- RbLi2As (space group R3m): PBEsol enthalpy of formation -0.56 eV per atom
- tetragonal AsHfP (space group P4/nmm, no. 129): PET-MAD-S 1.6 (machine-learned potential) (remark: without LO-TO splitting) highest-frequency Γ mode without LO–TO splitting 319 cm^-1
- tetragonal GaMg4Zn3 (space group P4/mmm, no. 123): SevenNet-l3i5 (machine-learned potential) (remark: without LO-TO splitting) highest-frequency Γ mode without LO–TO splitting 198 cm^-1
- WF3 (space group C2/m), +0.8% biaxial strain in the (001) plane: HSE06 calculated direct band gap 1.084 eV
- WPd2 (space group Immm), +3% biaxial strain in the (001) plane: r2SCAN+D3(BJ) volume per atom 15.2 Å^3/atom
- WNi4 (space group I4/m), +2.4% uniaxial strain along [110], other dimensions held: MS-PBEl density of states within about 0.2 eV of the Fermi energy 0.934 states/eV per atom
- tetragonal GeO2 (space group I-4, no. 82): evGW@r2SCAN calculated direct band gap 7.801 eV; vs measured: GeO2 (rutile, P42/mnm): band gap = 4.6 eV (single crystal, spectroscopic ellipsometry)
- tetragonal Nb2NiRu (space group P4/mmm, no. 123): PET-OMat-S (machine-learned potential) compression modulus 204 GPa
- monoclinic Cd5S4Se2Zn (space group Cm, no. 8): HLE17 m_e* 0.19 mₑ
- rhombohedral Al3In2N3P2 (space group R3m, no. 160): r2SCAN+SOC enthalpy of formation -0.49 eV per atom
- trigonal C3Si2Ta (space group P3m1, no. 156), [0001] axis strained by +2%, remaining dimensions unchanged: HSEsol lowest zone-center optical phonon frequency (negative if imaginary) 62.76 cm^-1
- delta′-NNb (space group P63/mmc, no. 194), ε_biax = -0.5% in the (11-20) plane: mBEEF density of states within about 0.2 eV of the Fermi energy 0.189 states/eV per atom, average Fermi velocity 4.684 10⁵ m/s, strain energy E_s 1.620 meV per atom, average in-plane stress (σ_xx + σ_yy)/2 (tensile > 0) -3.585 GPa